Computed values

tetragonal Fe2AsI (#99) by PBE+D3(BJ) => calculated band gap E_g 0.00 eV
tetragonal SnGe3O4 (#107) by HSEsol => calculated band gap E_g 1.66 eV
α-LiGaO2 (#166), (11-20)-oriented surface, 8.7 Å thick film by HSE06@PBE => calculated band gap E_g 4.29 eV [observed: bulk LiGaO2 (orthorhombic, Pna21): band gap 5.6 eV]
2H-ZnS, (10-10)-oriented surface, 9.7 Å thick film by HSE06 => calculated band gap E_g 3.65 eV [observed: bulk ZnS (2H, P63mc): band gap 3.91 eV (2 K, gap at Gamma)]
tetragonal WGeSi (#129), (100)-oriented surface, 11.4 Å thick film by PBE => calculated band gap E_g 0.00 eV
tetragonal Ir2Cu (#140), (101)-oriented surface, 8.8 Å thick film by PW91 => calculated band gap E_g 0.00 eV
MoNi4 (I4/m), (110) surface, 8.1 Å film by LDA => calculated band gap E_g 0.00 eV [observed: bulk MoNi4 (I4/m): band gap 0 eV (metallic, no gap)]
monoclinic Mo2SSe3 (#11), 2D form, 2-layer-thick film by HSE06@PBE => calculated band gap E_g 1.68 eV
B1 ZnO, (001)-oriented surface, 4.3 Å thick film by PBE => calculated band gap E_g 0.84 eV [observed: bulk ZnO (hexagonal, P63mc): band gap 3.3 eV]
1T-HfS2 (#164) by PBE => calculated band gap E_g 0.97 eV [observed: band gap 1.96 eV (1T octahedral layered)]
ZrO2, (100)-oriented film, ~9 Å thick, outermost Zr replaced by Sn by GLLB-SC => calculated band gap E_g 2.21 eV
hexagonal ZrBeSi (#194) by PBEsol => calculated band gap E_g 0.00 eV
Sc2Te3 (R-3m), sheet, 3 layers by PBE+D3(BJ) => calculated band gap E_g 0.25 eV
cubic BAs by RPBE => calculated band gap E_g 1.26 eV [observed: band gap 1.82 eV (zincblende)]
alpha-NaS by HSE06 => calculated band gap E_g 1.94 eV
rhombohedral PbCdSeTe (#160) by HSE06 => calculated band gap E_g 0.58 eV